Computed values

| Crystal | Symmetry | Case | Functional | Remark | Result | lab value |
|---|---|---|---|---|---|---|
| L10 CoPt | P4/mmm | (110) surface, 9.4 Å film | DFT (PBE) | - | electronic density of states near the Fermi level (within about 0.2 eV) 1.373 states/eV per atom; spin polarization near the Fermi level -67.58 %; max. atomic spin moment ms 2.005 μB | - |
| Be | P63/mmc | (11-20) surface, 3.4 Å film | DFT (PBE) | - | electronic density of states near the Fermi level (within about 0.2 eV) 0.157 states/eV per atom | - |
| orthorhombic Si4 Ta1 Ti1(010) slab | #38 | 3.5 Å slab | DFT (PBEsol) | - | electronic density of states near the Fermi level (within about 0.2 eV) 0.988 states/eV per atom | - |
| Ni3Sn4 | C2/m | - | DFT (PBEsol) | - | electronic density of states near the Fermi level (within about 0.2 eV) 0.398 states/eV per atom | - |
| trigonal Fe1 Mn1 Pt1(11-20) slab | #156 | 3.9 Å slab | DFT (LDA) | doubtful | electronic density of states near the Fermi level (within about 0.2 eV) 1.635 states/eV per atom | - |
| D03 trimanganese silicide | - | - | LDA (VWN) | - | electronic density of states near the Fermi level (within about 0.2 eV) 1.674 states/eV per atom; Fermi velocity averaged over the Fermi surface 1.654 10⁵ m/s; max. atomic spin moment ms 0.000 μB | ordered moment 0.19 μB (single crystal, for Mn, single-crystal neutron diffraction) |
| MoPI | P63mc | - | DFT (r2SCAN) | - | electronic density of states near the Fermi level (within about 0.2 eV) 0.301 states/eV per atom | - |
| monoclinic ordered W0.5Mo0.5Si2(100) slab | #12 | 3.9 Å slab | DFT (PBEsol) | - | electronic density of states near the Fermi level (within about 0.2 eV) 1.145 states/eV per atom | - |
| B2 HfRu(110) slab | #221 | 9.1 Å slab | DFT (LDA) | - | electronic density of states near the Fermi level (within about 0.2 eV) 0.618 states/eV per atom | - |
| tetragonal Bi1 La2 | #139 | - | AM05 | - | electronic density of states near the Fermi level (within about 0.2 eV) 1.338 states/eV per atom | - |
| TiTaSi2 | R-3m | (11-20) surface, 5.4 Å film | rev-vdW-DF2 | - | electronic density of states near the Fermi level (within about 0.2 eV) 0.958 states/eV per atom | - |
| hexagonal Ga1 Hf1 Rh1(10-10) slab | #189 | 12.5 Å slab | DFT (PBE) | - | electronic density of states near the Fermi level (within about 0.2 eV) 0.649 states/eV per atom | - |
| hexagonal Gd1 Si1 Zn1(11-20) slab | #187 | 10.2 Å slab | DFT (PBEsol) | - | electronic density of states near the Fermi level (within about 0.2 eV) 0.700 states/eV per atom; spin polarization near the Fermi level -14.06 %; max. atomic spin moment ms 6.849 μB | - |
| NiRu | P4/mmm | (110) surface, 9.0 Å film | RPBE | - | electronic density of states near the Fermi level (within about 0.2 eV) 1.524 states/eV per atom | - |
| orthorhombic Ir1 O4 W1(010) slab | #65 | 13.4 Å slab | DFT (r2SCAN) | - | electronic density of states near the Fermi level (within about 0.2 eV) 0.284 states/eV per atom | - |
| tetragonal Pt1 Ti2 Zn1(110) slab | #99 | 4.6 Å slab | DFT (LDA) | - | electronic density of states near the Fermi level (within about 0.2 eV) 1.065 states/eV per atom | - |
| Al1 Mg1 Pt2 | - | film, in (001) orientation,, ≈10-Å-thick layer, indices in the ordered crystal's lattice basis | DFT (PBEsol) | doubtful | electronic density of states near the Fermi level (within about 0.2 eV) 0.402 states/eV per atom | - |
| monoclinic Hf1 S2 Se2 Ti1 | #10 | atomically thin sheet, 3-layer-thick film | DFT (PBEsol) | doubtful | electronic density of states near the Fermi level (within about 0.2 eV) 0.120 states/eV per atom | - |
| orthorhombic Cu2 Ni1 Sn1(001) slab | #63 | 4.3 Å slab | DFT (r2SCAN) | doubtful | electronic density of states near the Fermi level (within about 0.2 eV) 0.604 states/eV per atom | - |
| MnCoPd2 | Pmmm | (110) surface, 6.7 Å film | DFT (PBE) | - | electronic density of states near the Fermi level (within about 0.2 eV) 0.987 states/eV per atom; spin polarization near the Fermi level -73.04 %; max. atomic spin moment ms 3.975 μB | - |
| monoclinic C1 Ge3 Si4 | #8 | - | r2SCAN+D3(BJ)-ATM | - | electronic density of states near the Fermi level (within about 0.2 eV) 0.059 states/eV per atom | - |
| tetragonal Al3 Co1 Ni2(110) slab | #123 | 8.0 Å slab | DFT (PBEsol) | - | electronic density of states near the Fermi level (within about 0.2 eV) 0.647 states/eV per atom | - |
| tetragonal Au1 Ge1 Sc1(100) slab | #129 | 11.9 Å slab | DFT (PBEsol) | - | electronic density of states near the Fermi level (within about 0.2 eV) 0.528 states/eV per atom | - |
| hcp nickel(0001) slab | #194 | 12.3 Å slab | DFT (PBEsol) | - | electronic density of states near the Fermi level (within about 0.2 eV) 2.072 states/eV per atom; spin polarization near the Fermi level -83.11 %; max. atomic spin moment ms 0.712 μB | - |